- TiCoIr2 (space group P4mm): DFT-PBEsol (remark: doubtful: the cell is unstable against strain in DFT) C11 122.5 GPa, C12 426.9 GPa, C13 208.3 GPa, C33 401.9 GPa, C44 98.53 GPa
- rhombohedral LaAlO3 (space group R-3c), at 6 GPa: DFT-PBEsol (remark: doubtful: the differences between the cells may be largely numerical noise or rounding) C11 270.9 GPa, C12 268.4 GPa, C44 90.12 GPa [experiment: LaAlO3 (R-3c) at ambient pressure: C11 337 GPa (Brillouin scattering and ultrasound), C12 151 GPa (Brillouin scattering and ultrasound), C44 121 GPa (Brillouin scattering and ultrasound)]
- AgSn3 (space group P-3m1): DFT-PBEsol (remark: doubtful: the cell is unstable against strain in DFT) C11 68.55 GPa, C12 61.23 GPa, C13 47.32 GPa, C33 99.34 GPa, C44 -12.01 GPa
- RuAgCu2 (space group P4/mmm): DFT-r2SCAN (remark: doubtful: the cell is unstable against strain in DFT) C11 313.8 GPa, C12 37.69 GPa, C13 147.5 GPa, C33 319.4 GPa, C44 84.60 GPa
- zinc(II) oxide (ZnO) (space group Cmc21): DFT-PBEsol C11 202.6 GPa, C12 126.3 GPa, C13 111.8 GPa, C33 216.8 GPa, C44 35.32 GPa
- In2BP2As (space group I-4m2): PET-OMat-S (machine-learned potential) C11 106.0 GPa, C12 45.68 GPa, C13 58.00 GPa, C33 125.5 GPa, C44 -4.50 GPa
- delta-titanium dihydride: DFT-PBEsol (remark: doubtful: the cell is unstable against strain in DFT) C11 127.9 GPa, C12 163.3 GPa, C44 -14.86 GPa
- Zn2AuGe (space group F-43m): DFT-PBEsol (remark: doubtful: the cell is unstable against strain in DFT) C11 71.49 GPa, C12 107.0 GPa, C44 -8.98 GPa
- TaWTi2 (space group Fm-3m): PET-MAD-S 1.6 (machine-learned potential) C11 123.1 GPa, C12 156.2 GPa, C44 25.31 GPa
- ZrGa2Al (space group Fm-3m), using the ZrCu2Al cell parameters: SevenNet-l3i5 (machine-learned potential) C11 123.1 GPa, C12 239.3 GPa, C44 8.38 GPa